First-principles data

Crystal, Symmetry, System, lab value, Method, Remark, Result
monoclinic Zr2B, "C2/m, No. 12", -, -, HSE06, -, elastic Debye temperature θD 471.6 K
tetragonal magnesium tin nitride, "I-42d, No. 122", -, "MgSnN2 (alloy, Fm-3m): band gap 2.3 eV", HSE06, -, computed widest DOS gap near the Fermi level EF 2.193 eV; computed energy gap between occupied and unoccupied states 2.193 eV
In5P3Sb2, C2, -, -, PET-OMAD-S (machine-learned potential), -, VRH shear modulus G 24.66 GPa; E_VRH 64.14 GPa; Hill-averaged Poisson ratio 0.300; empirically estimated Vickers hardness 3.724 GPa; longitudinal acoustic velocity (polycrystalline average) 4.048 km/s; S-wave velocity of the polycrystalline material 2.162 km/s
cubic YScAgCu(110) slab, "F-43m, No. 216", 4.8 Å thick layer, -, LDA, -, DOS within ~0.2 eV of EF 1.073 states/eV per atom
monoclinic KMgAuSe2, "P2/c, No. 13", "Mg_i⁰, supercell of 30 atoms", -, HSE06, -, computed widest DOS gap near the Fermi level EF 2.231 eV; computed energy gap between occupied and unoccupied states 2.231 eV
YVOSe2, C2/m, "neutral Y vacancy, 30-atom cell", -, r²SCAN, -, average outward relaxation of the first-neighbor shell around the defect 0.191 Å; maximum displacement of a host atom from its unrelaxed position 0.229 Å
tetragonal Rh3NiAl4, "P4/mmm, No. 123", -, -, r²SCAN, -, reflectance at 589 nm 47.63 %; RI at 589 nm 2.515; optical extinction coefficient at a wavelength of 589 nm 2.619; RI at 193 nm 2.350; optical extinction coefficient at a wavelength of 193 nm 1.741
tetragonal Ba4BiSe2, "I4_1/amd, No. 141", "Bi_i⁰, supercell of 28 atoms", -, r²SCAN, -, DOS within ~0.4 eV of EF 0.451 states/eV per atom
tetragonal Ta2Pt9Ni, "P4/mmm, No. 123", "Va_Pt⁰ (site 4 of 4), 24-atom supercell, elemental reference states", -, r²SCAN, -, E_f 1.76 eV
Mg2Si, Pnma, "(010) surface, 4.2 Å film", bulk Mg2Si (Fm-3m): band gap 0.77 eV (extrapolated to 0 K), HSE06, -, computed bandgap 0.45 eV
tetragonal CaZn3Al, "I4mm, No. 107", "Ni_Zn (4-fold site), 1-in-15 replacement", -, AM05, -, DOS within ~0.4 eV of EF 0.443 states/eV per atom
LaIr2GeP, P4/nmm, "(100) surface, 6.2 Å film", -, MS0, doubtful: it includes the strain energy of another functional's geometry, surface energy per unit area 1.32 J m-2
orthorhombic HfMoGe(001) slab, "Pnma, No. 62", 8.3 Å thick layer, -, BEEF-vdW, doubtful: it includes the strain energy of another functional's geometry, surface energy per unit area 2.20 J m-2
tetragonal Zr4Nb4Ni, "I4/mmm, No. 139", -, -, TASK, -, computed bandgap 0.00 eV
CdSn4Se5, I4/m, "(110) surface, 13.2 Å film", -, r²SCAN, -, VBM depth below vacuum 4.35 eV
tetragonal Ba2Au5Ga(100) slab, "I4mm, No. 107", 13.0 Å thick layer, -, r²SCAN, "doubtful: the cells may differ in a second way, such as a distortion that only some of them made, so their differences needn't come from the stated change", workfunction 3.83 eV
orthorhombic CaTaNO2, "Pmc2_1, No. 26", -, -, MACE-MPA-0 (machine-learned potential), -, incompressibility 120 GPa
Au2InSn2Sb, R3m, "neutral Au-on-Sn antisite (next to 4 Au, 3 Sb and 3 Sn), 24-atom cell", -, MS-B86bl, -, DOS within ~0.4 eV of EF 0.373 states/eV per atom
monoclinic Mg4PdBi, "C2/c, No. 15", -, -, TM, -, computed bandgap 0.00 eV
trigonal MgCuAs(11-20) slab, "P3m1, No. 156", 4.1 Å thick layer, -, r²SCAN, -, CBM depth below vacuum 3.91 eV
CaPdAs2, P21/m, "Ge substituting for As (4-fold site), 1 in 16", -, optB88-vdW, -, DOS within ~0.4 eV of EF 0.356 states/eV per atom
monoclinic Sc4CuAu3Ga4, "Pm, No. 6", -, -, PET-MAD-S 1.6 (machine-learned potential), -, VRH shear modulus G 38.99 GPa; E_VRH 103.0 GPa; max. Γ phonon freq. (computed cell) 250.1 cm⁻¹; ScCuGa–ScAuGa mixing energy (Pnma endmembers as reference) 3.08 meV atom⁻¹; Hill-averaged Poisson ratio 0.320; longitudinal acoustic velocity (polycrystalline average) 4.129 km/s
Ti2GaN MAX phase, -, "W_Ti, 1-in-16 replacement", -, r²SCAN+SOC, -, energy of substitution 2.46 eV
Ca8Sb5Te, I-4, "Sn substituting for Sb (site 1 of 2), 1 in 10", -, HSE06, -, energy of substitution 1.58 eV